Formula, Space group, System, Theory, Volume [Å3/atom], measured
BeTe2Zn, P3m1, -, DFT-PBEsol, 25.0, -
Be2P2Sr, I4/mmm, -, DFT-r2SCAN, 16.9, -
Al2C4MoTi5, P-3m1, -, DFT-r2SCAN, 12.6, -
PPdTi, P-62m, -, DFT-HSE06, 14.2, -
H4Rb2Zn, I4/mmm, -, DFT-r2SCAN, 16.1, -
AlCu2ScSe4, I-42m, +1.5% biaxial strain parallel to (001), DFT-HSE06, 23.4, -
AsGeLa2Pd2, P-6m2, at p = 2 GPa, DFT-r2SCAN, 22.4, -
AgNb2, I4/mmm, -, PET-OMAD-S (machine-learned potential), 17.2, -
NbS2Se2Sn, P-6m2, at p = 1.5 GPa, HSE06+D3(BJ), 20.0, -
NiSi3TaZr, Amm2, -, DFT-HSE06, 15.4, -
Pt2SSe3, P2/m, -, rVV10, 21.9, -
GePbTe4, I422, -0.5% biaxial strain parallel to (001), DFT-r2SCAN, 31.2, -
kotulskite (palladium monotelluride), -, "ε_[1-100] = -1.2%, uniaxial", r2SCAN+rVV10, 21.5, unstrained PdTe (P63/mmc): volume = 21.17 Å³/atom (diffraction)
Br2IZr, Ama2, -, r2SCAN+D3(BJ), 33.8, -
Zr2AlC, C2/m, -, PET-OMAD-S (machine-learned potential), 16.9, -
TiRuPdGa, I-4m2, -, PET-OMat-S (machine-learned potential), 14.6, -